Simulation summary

| Crystal | Symmetry | Case | observed | Method | Remark | Result |
|---|---|---|---|---|---|---|
| orthorhombic In | Cmcm, orthorhombic | - | In (I4/mmm): volume 25.49 Å³/atom (diffraction) | MS2 | - | V/N 25.5 Å^3/atom |
| tetragonal Mg4 Ni1 Rh1 | I422, tetragonal | - | - | DFT (LDA) | - | E$_{form}$ -0.28 eV atom⁻¹ |
| BaAlP2O8 | P-3m1 | - | - | DFT-HSE06 | without LO-TO splitting | highest phonon wavenumber at q = 0 (without LO–TO splitting) 1093 cm⁻¹ |
| monoclinic Ga1 Si1 Sr2 | C2, monoclinic | - | - | SG4 | - | V/N 28.6 Å^3/atom |
| cubic As1 Cu3 | Pm$\bar{3}$m, cubic | 3 GPa | - | DFT-PBEsol | doubtful | mean Fermi velocity ⟨v$_F$⟩ 9.522 10⁵ m/s |
| MgLa2Y | I-4m2 | - | - | PET-MAD-S 1.6 (machine-learned potential) | without LO-TO splitting | highest phonon wavenumber at q = 0 (without LO–TO splitting) 204 cm⁻¹ |
| Li2MgC2O6 | R-3m | - | - | DFT-HSE06 | - | theoretical lowest direct bandgap 5.325 eV |
| trigonal H6 K2 Na1 Rh1 | P$\bar{3}$m1, trigonal | - | - | MACE-MPA-0 (machine-learned potential) | - | E$_{form}$ -0.37 eV atom⁻¹ |
| monoclinic Al1 In1 S3 | Cc, monoclinic | - | - | DFT-HSE06 | - | ω$_{max}$(Γ) of the simulation cell 506.8 cm⁻¹; ΔE$_{mix}$ vs. I41md In$_2$S$_3$ and I41md Al$_2$S$_3$ -5.036 meV/atom |
| scheelite-type CaWO$_4$ | - | (001) biaxial strain, ε = -0.75% | unstrained CaWO4 (I41/a): volume 13.04 Å³/atom (298 K, diffraction) | DFT (LDA) | - | V/N 12.1 Å^3/atom |
| trigonal Ge1 Mg4 O8 Si1 | P3m1, trigonal | - | - | rigid-ion Morse (force field) | - | G$_H$ 49.32 GPa; polycrystalline Young's modulus (Hill) 128.7 GPa; elastic tensor component C$_{11}$ 145.7 GPa; elastic tensor component C$_{12}$ 80.87 GPa; elastic tensor component C$_{13}$ 64.83 GPa; elastic tensor component C$_{33}$ 311.9 GPa |
| rhombohedral Se2 V1 | R$\bar{3}$m, rhombohedral | - | - | rev-vdW-DF2 | - | net magnetic moment μ 0.22 μB/atom |